With r2SCAN+D3(BJ)-ATM, we obtain for Ba4SiGe in R-3m an average volume per atom of 42.0 Å^3/atom.
Calculations on Pb6Sn2TeS3Se4 in Cm with r2SCAN meta-GGA yield a density of 7.256 g/cm3, an average nearest-neighbor distance of 2.902 Å, an a of 28.25 Å, a b lattice parameter of 4.313 Å, a unit-cell edge length c of 7.617 Å and a β (conventional cell) of 94.92 degrees.
With DFT (PBEsol), we obtain for CsAgSnCl6 in P312 a B_0 of 14 GPa.
With DFT (PBEsol), we obtain for neutral antisite Sc on the Zr sublattice in Sc3ZrSb2 in P-4m2 (24 atoms per supercell, pure elements as reference) an E_form of -0.25 eV.
Calculations on ScPd4Ga2Al(10-10) in R-3m (5.1 Å thick) with HSE12 yield a work function of 4.23 eV.
Calculations on HfRhAs in Pnma with r2SCAN meta-GGA (remark: doubtful) yield a DOS near E_F (about ±0.4 eV) of 0.209 states/eV per atom.
With vdW-DF, we obtain for Rb2NaNbOF5 in I4mm (remark: doubtful: the average over energy may be far from the value at the Fermi level itself, and can even change the other way) a DOS near E_F (about ±0.4 eV) of 0.285 states/eV per atom.
With DFT (PBEsol), we obtain for Tl substituting for Sn in rock-salt SnTe in Fm-3m (1 in 16) an a of 6.284 Å, an average nearest-neighbor distance at the 6-coordinate dopant site of 3.204 Å and a ΔV/V (per-atom volumes) of -0.299 %.
With r2SCAN meta-GGA, we obtain for Cr4Al(110) in I4/m (18.1 Å thick) a work function of 3.94 eV.
Calculations on Ti4Pt2Si3Ge in Amm2 with r2SCAN meta-GGA yield a formation energy of -0.88 eV/atom.
With DFT-LDA, we obtain for a Cd dopant on a Sb site (3-fold site) in stibnite antimony trisulfide (sublattice concentration 1/16) (remark: doubtful: it includes the strain energy of another functional's geometry) a substitution energy of 0.35 eV.
With HSE06 hybrid DFT, we obtain for K2PtCl6-type rubidium hafnium chloride(111) (5.8 Å thick) a calculated direct band gap of 5.723 eV.
With SevenNet-l3i5 (machine-learned potential), we obtain for Zr2AgAl2(100) in P4/mbm (16.6 Å thick) a surface energy σ of 1.36 J/m².
Calculations on the (11-20) surface of KGdS2 in R-3m (6.1 Å film) with DFT (PBEsol) yield a VBM depth below vacuum of 4.15 eV.
With HISS, we obtain for an Al dopant on a B site in a sheet of AgBSe2 (sublattice concentration 1/8) a calculated width of the largest electronic gap close to E_F of 2.910 eV and a calculated ε(lowest unoccupied) − ε(highest occupied) of 2.910 eV.
Calculations on the (100) surface of NaZnAsO4 in I-4 (5.1 Å film) with DFT (PBEsol) yield a VBM depth below vacuum of 6.00 eV.
Calculations on a (11-20) thin film of HgBiAs (ca. 8 Å thick) with r2SCAN meta-GGA yield a VBM depth below vacuum of 4.53 eV.
With DFT-LDA, we obtain for Mn2TiS4(010) in Cm (4.8 Å thick) a DOS near E_F (about ±0.2 eV) of 0.723 states/eV per atom, a spin polarization near E_F of -0.26 % and a max. atomic spin moment m_s of 2.676 μ_B.
Calculations on NiTa2Se6 in C2/m with r2SCAN+D3(BJ) yield an average layer spacing d_avg of 6.226 Å.
With DFT (PBEsol), we obtain for cubic antiperovskite Ca3GeO in Pm-3m an average volume per atom of 20.5 Å^3/atom. As measured, it has a volume of 21.14 Å³/atom (diffraction).
With MS1, we obtain for a Sn dopant on an Y site in β-yttrium disilicate (sublattice concentration 1/6) a calculated width of the largest electronic gap close to E_F of 2.560 eV and a calculated ε(lowest unoccupied) − ε(highest occupied) of 0.602 eV.
With DFT (PBEsol), we obtain for the (001) surface of Nb2Mo in I4/mmm (19.4 Å film) a work function of 3.88 eV.
With r2SCAN meta-GGA, we obtain for a neutral O interstitial in MnFe3B4 in Pmm2 (32-atom cell) a max. displacement of host atoms of 0.212 Å.
Calculations on RhNiSi2 in P4mm with HSE06 hybrid DFT yield a formation energy of -0.70 eV/atom.
Calculations on AuAg4Zn4(110) in I4/mmm (18.6 Å thick) with SCAN+rVV10 yield a DOS near E_F (about ±0.2 eV) of 0.288 states/eV per atom.
With SevenNet-0 (machine-learned potential), we obtain for Sc3Ru2Ni in P4/mmm (remark: without LO-TO splitting) a top zone-centre optical mode of 247 cm^-1.
Calculations on Pb4SnS3Se2(010) in Imm2 (11.9 Å thick) with HISS+SOC yield a calculated direct band gap of 1.304 eV.
Calculations on a neutral missing Ni atom in TaNiGa in F-43m (24 atoms per supercell, pure elements as reference) with HSE06 hybrid DFT (remark: doubtful: it includes the strain energy of another functional's geometry) yield an E_form of 2.93 eV.
With r2SCAN meta-GGA, we obtain for a neutral missing Cd atom in Cd2HgZnSe4 in P-4m2 (32 atoms per supercell, pure elements as reference) an E_form of 3.46 eV.
With r2SCAN meta-GGA, we obtain for a neutral missing Zn atom in ScZnCrO4 in Imma (28-atom host supercell) a total magnetic moment per cell of 0.029 μ_B and a max. atomic spin moment m_s of 2.210 μ_B.
Calculations on a neutral Sn-on-Rh antisite (site 1 of 3) in Sr2Rh4Ga3Sn in P-4m2 (30-atom cell, from the pure elements) with optB88-vdW (remark: doubtful: it includes the strain energy of another functional's geometry) yield an E_form of 1.61 eV.
Calculations on perovskite cesium calcium hydride with r2SCAN-L yield an average electron effective mass of 0.49 m₀.